[DFT (r2SCAN)] CuScAsCl (R3m, rhombohedral), sheet, 3 layers: calculated band gap = 0.0 eV
[hybrid DFT (HSE06)] GeSb2Te4 (R3m): calculated band gap = 0.4 eV
[DFT-PBE] Bh CoPt: calculated band gap = 0.0 eV [observed: CoPt (P4/mmm): band gap = 0 eV (metallic, no gap)]
[PBE+D3(BJ)] NbW₃S₅Se₃ (Cm, monoclinic), sheet, 2 layers: calculated band gap = 0.0 eV
[hybrid DFT (HSE06)] BiSbS₃ (Cm, monoclinic), sheet, 1 layer: calculated band gap = 1.9 eV
[hybrid DFT (HSE06)] Sn3SSe5 (Cm): calculated band gap = 1.4 eV [observed: Sn3SSe5 (alloy, P-3m1): optical gap = 1.41 eV (300 K, piezoreflectance)]
[HSE06@PBE] α-CsCl, (110) face, 23.0 Å film: calculated band gap = 5.7 eV [observed: bulk CsCl (Pm-3m): band gap = 8.3 eV]
[rSCAN] Sc-Ni-Al compound Sc₂NiAl₃ (P3̄m1, trigonal): calculated band gap = 0.0 eV
[DFT (r2SCAN)] NaBiO₂ (sodium bismuth oxide) (P2₁/m, monoclinic), (001) face, 6.5 Å film (remark: doubtful: the cells may differ in a second way, such as a distortion that only some of them made, so their differences needn't come from the stated change): calculated band gap = 2.7 eV
[AM05] Ga₂PBi (R3m, rhombohedral), (112̄0) face, 4.2 Å film: calculated band gap = 1.4 eV
[HSE06@PBE] theta-Al2O3 (C2/m): calculated band gap = 6.3 eV [observed: band gap = 7.4 eV (θ)]
[DFT-PBE] D022 TaAl₃ (I4/mmm, tetragonal), (100) face, 5.8 Å film: calculated band gap = 0.0 eV [observed: bulk TaAl3 (I4/mmm): band gap = 0 eV (metallic, no gap)]
[DFT-PBE] FeB-type TiSi (Pnma), (001) surface, 5.0 Å film: calculated band gap = 0.0 eV [observed: bulk TiSi (Pnma): band gap = 0 eV (metallic, no gap)]
[HSEsol] GeBiSbTe₄ (R3m, rhombohedral), sheet, 1 layer: calculated band gap = 1.2 eV [observed: bulk GeBiSbTe4 (trigonal, R-3m): band gap = 0.2 eV]
[HSE06@PBE] In2TeSe (R3m), sheet, 2 layers: calculated band gap = 1.3 eV
[HSE06@PBE] BiSbSe2Te (R3m), sheet, 2 layers: calculated band gap = 0.9 eV [observed: bulk BiSbSe2Te (alloy, R-3m): band gap = 0.26 eV (5 K, onset of infrared transmittance)]